DFT results

r²SCAN+SOC gives monoclinic ordered BeHg0.5Zn0.5Te2 [Cm] a calculated E_gap of 1.12 eV. DFT-LDA predicts that trigonal ordered MoS1.5Se0.5 [P3m1] has a calculated E_gap of 0.77 eV. In the lab, MoS1.5Se0.5 (alloy, P63/mmc) shows an optical gap of 1.79 eV (1 layer, photoluminescence). HSE06 hybrid DFT gives rhombohedral GaAlNP [R3m] ((0001)-plane biaxial strain: +1%) a calculated E_gap of 0.00 eV. DFT (PBEsol) predicts that tetragonal ordered CsNa0.5Li0.5Se [P-4m2] has a calculated E_gap of 2.31 eV. DFT (PBEsol) predicts that rhombohedral ordered In0.6Ga0.2Al0.2N [R3m] has a calculated E_gap of 0.21 eV. HSE06 hybrid DFT gives YTlSe2 [P63/mmc] a calculated E_gap of 1.80 eV. DD-RSH-CAM predicts that CsBiS2 [R-3m] has a calculated E_gap of 2.09 eV. When CsBiS2 (β, CsSbS2 type, P21/c) is measured, the band gap is 1.43 eV. DFT (PBEsol) predicts that B-type Sc2O3 [C2/m] has a calculated E_gap of 3.52 eV. Measurements on Sc2O3 (cubic, Ia-3) find a band gap of 6.0 eV.